Calculated properties

According to r2SCAN, PtSe (Fm-3m) has an incompressibility of 145 GPa. According to SevenNet-l3i5 (machine-learned potential), BaMnP$_2$Ru (No. 119) has an incompressibility of 77 GPa. At the rigid-ion Morse (force field) level, BaO$_6$SnSrTi (No. 216) shows an incompressibility of 160 GPa. According to PBEsol, Zr3CAs (Cmcm) has an incompressibility of 162 GPa. At the LDA level, H$_4$NpY (No. 123) shows an incompressibility of 91 GPa. According to PBEsol, Ti4AlSiN2 (P-6m2) has an incompressibility of 179 GPa. According to PET-MAD-S 1.6 (machine-learned potential), CuPdSn (No. 139) has an incompressibility of 110 GPa. At the r2SCAN level, CdMgS$_3$SeZn$_2$ (No. 6) shows an incompressibility of 66 GPa. According to PBEsol, zinc-blende magnesium selenide (No. 216) has an incompressibility of 48 GPa. In the lab, MgSe (Fm-3m) shows a bulk modulus of 62.8 GPa (powder, energy-dispersive X-ray diffraction under pressure). At the PBEsol level, Sr2ScO3F (P4/nmm) shows an incompressibility of 103 GPa. At the SevenNet-0 (machine-learned potential) level, CN$_5$Ta$_2$W$_4$ (No. 156) shows an incompressibility of 344 GPa. According to PET-OMat-S (machine-learned potential), Co$_4$Rh (No. 166) has an incompressibility of 176 GPa. At the EAM (force field) level, Cu$_3$Ti$_5$ (No. 229) shows an incompressibility of 106 GPa. At the PET-OMAD-S (machine-learned potential) level, La$_4$PdZn (No. 124) shows an incompressibility of 40 GPa. At the PBEsol level, copper(II) oxide (No. 131) shows an incompressibility of 164 GPa. At the SevenNet-l3i5 (machine-learned potential) level, CoIrRhTa (No. 2) shows an incompressibility of 266 GPa. According to PET-OMat-S (machine-learned potential), Ag$_3$GdIn$_3$Y$_2$ (No. 38) has an incompressibility of 67 GPa. According to PET-OMat-S (machine-learned potential), FeCo3Ni2 (C2/m) has an incompressibility of 180 GPa. At the PBEsol level, WCr5 (C2/m) shows an incompressibility of 285 GPa. At the r2SCAN level, Ti5RuFe4 (P4/mmm) shows an incompressibility of 210 GPa. At the PBEsol level, CN$_2$Nb$_2$W (No. 187) shows an incompressibility of 339 GPa. At the PET-OMat-S (machine-learned potential) level, V4SeS3 (Pm) shows an incompressibility of 122 GPa. According to MACE-MPA-0 (machine-learned potential), Ir5Rh2Co7 (P3m1) has an incompressibility of 275 GPa. According to SevenNet-0+D3(BJ) (machine-learned potential), InSb₂S₄F (C2/m) has an incompressibility of 39 GPa.